r2SCAN meta-GGA predicts that orthorhombic Ga [Cmcm] (remark: metallic, and in good metals electrons carry most of the heat) has a ratio of bulk to shear moduli (K/G) of 2.90, a speed of sound (longitudinal) of 3.77 km s⁻¹, a v_t of 1.83 km s⁻¹, an average sound velocity of 2.06 km s⁻¹, a θ_Debye of 233 K and a minimum lattice thermal conductivity of 0.60 W/m-K. When Ga (Cmce) is measured, the mean speed of sound is 2.965 km/s (single crystal, 4.2 K). When Ga (phase not stated) is measured, the Debye temperature is 320 K (low temperature limit). r2SCAN+rVV10 gives triclinic PS2Se2Y [P-1] an average Y Bader charge of 2.00 e, an average P Bader charge of 1.09 e, an average Se Bader charge of -0.65 e and an average S Bader charge of -0.90 e.